First-principles data

r²SCAN gives Rh2MnSi in Pnma a compression modulus of 172 GPa.

r2SCAN+U gives CsNiInF6 in F-43m a site magnetic moment (max.) of 1.78 Bohr magnetons, a μ_0M_s of 0.00 T and a magnetic energy difference ΔE = E_other − EFM (lowest-energy other order) of -3.9 meV per magnetic atom.

r²SCAN predicts that LaAuSb in P6_3mc has a formation energy of -1.04 eV per atom.

r²SCAN gives caesium tetrafluoroargentate(III) in I4/mcm a mass density of 4.24 g/cm^3 and a crystal binding energy relative to isolated atoms of 3.08 eV per atom.

r2SCAN+U gives chromic arsenite in Pnma a net magnetization of 0.00 μ_B/atom.

r2SCAN+U gives Ce2Mo3O10 in I4/mmm a V/N of 12.9 Å3/atom.

r²SCAN predicts that EuSi2 in P6/mmm has a site magnetic moment (max.) of 6.73 Bohr magnetons, a μ_0M_s of 0.00 T, a spin polarization ratio at the Fermi energy (absolute value) of 0.0 % and a magnetic energy difference ΔE = E_other − EFM (lowest-energy other order) of -20 meV per magnetic atom.

PBE predicts that RbMnCrF6 in P4_2/mmc has a V/N of 15.2 Å3/atom.

r²SCAN predicts that CaTl3 in Pm-3m has a net magnetization of 0.00 μ_B/atom.

r²SCAN predicts that TlCrS2 in R3m has a site magnetic moment (max.) of 2.82 Bohr magnetons, a μ_0M_s of 0.42 T and a magnetic energy difference ΔE = E_other − EFM (lowest-energy other order) of 0.9 meV per magnetic atom. In the lab, TlCrS2 (phase not stated) shows a saturation moment per atom of 0.497 μB (powder, 3 K).

r2SCAN+rVV10 gives La(OH)3·5H2O in P1 a net magnetization of 0.00 μ_B/atom.

r²SCAN gives AgCuS in P21/m a theoretical band-gap energy of 0.00 eV. When AgCuS (room-temperature orthorhombic (beta), Cmc21) is measured, the band gap is 1.25 eV (powder, 300 K, diffuse reflectance).

r²SCAN predicts that Cs3NiO3 in Amm2 has a net magnetization of 0.00 μ_B/atom.

r²SCAN gives Y2URu2 in Pbam (remark: the magnetic order is undecided) a site magnetic moment (max.) of 0.61 Bohr magnetons, a μ_0M_s of 0.12 T and a spin polarization ratio at the Fermi energy (absolute value) of 14 %.

HSE06 gives Cs2KAlAs2 in Immm a theoretical band-gap energy of 1.12 eV.

PBE gives Nb4TcRu3 in Im-3m a V/N of 16.0 Å3/atom.